Computed values

r2SCAN run on tetragonal BSi₂P (I4̄2d), at p = 8 GPa finished: mean atomic volume = 14.3 Å³ per atom
MACE-MPA-0 (machine-learned potential) run on Ca2O2Cl3 (C2/m), -3% uniaxial strain along [100], other dimensions held (remark: doubtful: it relaxed to a cell whose proportions differ from the given one's by over 8%) finished: frequency of the lowest Γ-point optical mode (negative values denote imaginary frequencies) = 88.48 1/cm
PET-OMat-S (machine-learned potential) run on tetragonal Al₄PAs₂Sb (I4̄2m) finished: elastic stiffness coefficient c44 = 48.94 GPa, polycrystalline Poisson's ratio ν (Hill average) = 0.259, empirical-model Hv = 5.631 GPa, longitudinal wave velocity of the polycrystalline aggregate = 5.721 km s⁻¹, vt (polycrystal) = 3.261 km s⁻¹, Debye temperature derived from elastic moduli = 372.6 K
MACE-MPA-0 (machine-learned potential) run on NbRuNiCu (Pmmm) (remark: without LO-TO splitting) finished: ω_max(Γ) = 241 1/cm
PBEsol run on tetragonal RbSrBi (P4/nmm) finished: effective mass of electrons = 0.15 m₀
r2SCAN run on rhombohedral Ge₅SSe₃Te (R3m), at p = 1.5 GPa finished: cell parameter a = 3.930 Å, lattice parameter c = 51.41 Å, ρ = 5.503 g/cm³, average nearest-neighbor distance ⟨dNN⟩ = 2.640 Å, shortest center-to-vertex distance in the Se coordination polyhedron = 2.627 Å, d_max from Se to its first coordination shell = 3.075 Å
r2SCAN run on orthorhombic W₅Pt (Cmmm) finished: mean atomic volume = 15.8 Å³ per atom
PBEsol+U run on trigonal SrCoO₆I (P312), in the SrRhO₆I lattice finished: frequency of the lowest Γ-point optical mode (negative values denote imaginary frequencies) = 113.0 1/cm
evGW0@PBEsol run on tetragonal BeCN₂ (I4̄m2), at p = 10 GPa finished: calculated min. direct gap = 6.541 eV
evGW0@r2SCAN run on TaIrGe (F-43m), on the lattice of TaIrSi finished: calculated band gap = 1.30 eV [experimental value: unstrained TaIrGe (cubic half-Heusler (LiAlSi-type), F-43m): band gap 1.64 eV (ceramic, 300 K, UV-vis diffuse reflectance)]
rVV10 run on monoclinic BiSb₃STe₅ (Pm) finished: G_VRH = 18.66 GPa, VRH Young's modulus = 46.69 GPa, polycrystalline Poisson's ratio ν (Hill average) = 0.251
HSE06+D3(BJ) run on trigonal GeAlSbSe (P3m1) finished: formation energy from the elements = -0.32 eV per atom